First-principles data

As$_{2}$CaSrZn [Cmc2$_{1}$], under biaxial strain of +1.6% in the (100) plane
functional: r2SCAN
lowest optical phonon at the zone centre (negative if imaginary): 78.03 cm⁻¹

In2AlGaB2P6 [P1]
functional: PBEsol
lowest optical phonon at the zone centre (negative if imaginary): 73.82 cm⁻¹

MgAgVO4 [I-4]
functional: r2SCAN
lowest optical phonon at the zone centre (negative if imaginary): 52.11 cm⁻¹
mean lattice thermal conductivity at 300 K: 1.427 W/(m K)
lattice thermal conductivity across the c axis at 300 K: 1.482 W/(m K)
lattice thermal conductivity along the c axis at 300 K: 1.315 W/(m K)
mean lattice thermal conductivity at 300 K with a single isotope of each element: 1.429 W/(m K)

full-Heusler GaRu$_{2}$V
functional: LDA
lowest optical phonon at the zone centre (negative if imaginary): 177.8 cm⁻¹

Ag$_{3}$FO$_{4}$S [P-43m], under an applied pressure of 16 GPa
functional: PBEsol
lowest optical phonon at the zone centre (negative if imaginary): -67.11 cm⁻¹

orthorhombic AsNbSb2Ta2 [Amm2]
functional: PET-OMAD-S (machine-learned potential)
lowest optical phonon at the zone centre (negative if imaginary): 99.00 cm⁻¹

Hf$_{2}$MgRh [P4mm], under an applied pressure of 6 GPa
functional: HISS
lowest optical phonon at the zone centre (negative if imaginary): 127.8 cm⁻¹

Al$_{2}$Cu$_{3}$La [P6/mmm]
functional: GAM
lowest optical phonon at the zone centre (negative if imaginary): 60.81 cm⁻¹

CrIrNiPt [Pmmm]
functional: r2SCAN
lowest optical phonon at the zone centre (negative if imaginary): 115.2 cm⁻¹

Pb$_{2}$S$_{3}$TeZn$_{2}$ [R3m], lattice parameters set to Cd$_{2}$Zn$_{2}$S$_{3}$Te values
functional: SevenNet-l3i5 (machine-learned potential)
lowest optical phonon at the zone centre (negative if imaginary): -40.08 cm⁻¹

CaF$_{2}$ [Fm-3m], uniaxial strain ∥ [110]: -0.75%
functional: PBEsol
lowest optical phonon at the zone centre (negative if imaginary): 245.4 cm⁻¹
mean lattice thermal conductivity at 300 K: 8.917 W/(m K)
mean lattice thermal conductivity at 300 K with a single isotope of each element: 8.957 W/(m K)
lab value: unstrained CaF2 (Fm-3m): thermal conductivity 10.1 W/(m K) (300 K)

BaNi$_{2}$O$_{7}$Sn$_{2}$ [I4/mmm]
functional: PBEsol
remark: not the ground state
lowest optical phonon at the zone centre (negative if imaginary): 98.07 cm⁻¹